First-principles data

Crystal & Symmetry & System & Theory & Volume [Å³/atom] & measured \\
\hline
CsLiCdS$_2$ & #119 & - & TM & 25.0 & - \\
InAl$_3$P$_4$ & #121 & - & GFN1-xTB (tight binding) & 22.6 & - \\
PbBeZn$_2$S$_4$ & #156 & - & DFT (LDA) & 20.0 & - \\
omega-phase Ti & - & under uniaxial strain of +0.75% in the [0001] direction & PET-MAD-S 1.6 (machine-learned potential) & 17.2 & unstrained Ti (P63/mmc): volume = 17.66 Å³/atom (diffraction) \\
1:2 ordered perovskite Ba$_3$CaTa$_2$O$_9$ & - & - & DFT-PBEsol & 14.5 & - \\
RhNiP & #216 & - & DFT (LDA) & 12.4 & - \\
WPt & #129 & - & DFT-r2SCAN & 15.5 & - \\
AgBrCl & P21/m & +1% uniaxial strain along [010] & rVV10 & 26.3 & - \\
ScIn$_2$AlN$_4$ & #25 & - & r2SCAN+D3(BJ)-ATM & 11.2 & - \\
ScAuPtZn & F-43m & - & DFT-PBEsol & 16.3 & - \\
S$_3$TeVW & P3m1 & - & rVV10 & 20.0 & - \\
Cd5ZnSSe5 & R3 & +1% biaxial strain in the (0001) plane & Stillinger-Weber (force field) & 26.7 & - \\